DFT results

We ran DFT-r2SCAN on BaCo₄Se₄ in I4/m and found that its formation energy is -0.5 eV per atom. We ran r2SCAN+rVV10 on 6R-tantalum disulfide (remark: the magnetic order is undecided) and found that its largest atomic moment is 0.06 μB, its magnetisation is 0.00 T and its size of the spin polarisation at Fermi level is 0.0 %. We ran r2SCAN+rVV10 on CsTi₂Cl₇ in P2₁/m and found that its largest atomic moment is 0.74 μB and its magnetisation is 0.00 T. Experiment gives AgInO2 (R-3m) a smallest direct gap of 3.0 eV (3-layer polytype, powder, diffuse reflectance). We ran DFT-r2SCAN on delafossite AgInO2 in R-3m and found that its calculated least direct gap is 1.51 eV.